DFT results

Q: What does SevenNet-0 (machine-learned potential) give for F6 Fe1 Li1 Tl2 [P-3m1, #164]?
A: The bulk modulus B_0 is 27 GPa.

Q: What does SevenNet-l3i5 (machine-learned potential) give for Cu1 K1 Mo1 N2 [P-4m2, #115] (-1.5% strain along [100], no Poisson relaxation)?
A: The strain-induced change in total energy is 1.511 meV per atom and the σ (uniaxial, tension positive) is -1.907 GPa.

Q: What does optB88-vdW give for In8 Ir1 La2 [P4/mmm, #123]?
A: The electronic density of states near the Fermi level (within about 0.4 eV) is 0.443 states/eV per atom.

Task: estimate the rev-vdW-DF2 result for Cd1 Ge1 O4 Sn2 [Cm, #8].
Answer: mean distance d_avg of the 2 nearest atoms from the Cd site 2.292 angstrom

Q: What does GGA-PBE give for zinc-blende BP [F-43m] (+0.75% biaxial strain in the (001) plane)?
A: The minimum optical phonon frequency ω_min at the Γ point (imaginary modes negative) is 789.6 cm^-1 and the ε_∞ (isotropic average) is 9.166.
In experiments on unstrained BP (zinc-blende, F-43m), the electronic permittivity is 8.2.

Task: estimate the PBE+D3(BJ) result for CdI2-type HfS2 ([1-100] axis strained uniaxially by -2%).
Answer: cell volume per atom 21 Å³ per atom

Q: What does GGA-PBEsol give for Ni1 Pd2 Pt1 Si4 [Pm, #6] (under biaxial strain of -1% in the (010) plane)?
A: The cell volume per atom is 14 Å³ per atom.

Task: estimate the PET-OMAD-S (machine-learned potential) result for wurtzite InN [P63mc].
Answer: formation energy per atom 0.0 eV per atom
As measured, it has a formation enthalpy of -4.2 kcal/mol, or -0.0911 eV/atom (298 K).

Q: What does MACE-MPA-0 (machine-learned potential) give for γ-TaNO ([001] axis strained uniaxially by +0.8%)?
A: The cell volume per atom is 14 Å³ per atom.
Experimentally, unstrained TaNO (C2/m) has a volume of 13.51 Å³/atom (diffraction).

Q: What does Stillinger-Weber (force field) give for ordered ZnS0.5Se0.5 [R3m, #160]?
A: The minimum optical phonon frequency ω_min at the Γ point (imaginary modes negative) is 98.04 cm^-1.

Task: estimate the MACE-MPA-0 (machine-learned potential) result for Hf2ZrCr2N5 [R3m].
Answer: formation energy per atom -1.2 eV per atom

Task: estimate the r²SCAN result for Al1 Ir1 Ru1 Ti1 [P4mm, #99] ([001] axis strained uniaxially by +3%).
Answer: cell volume per atom 14 Å³ per atom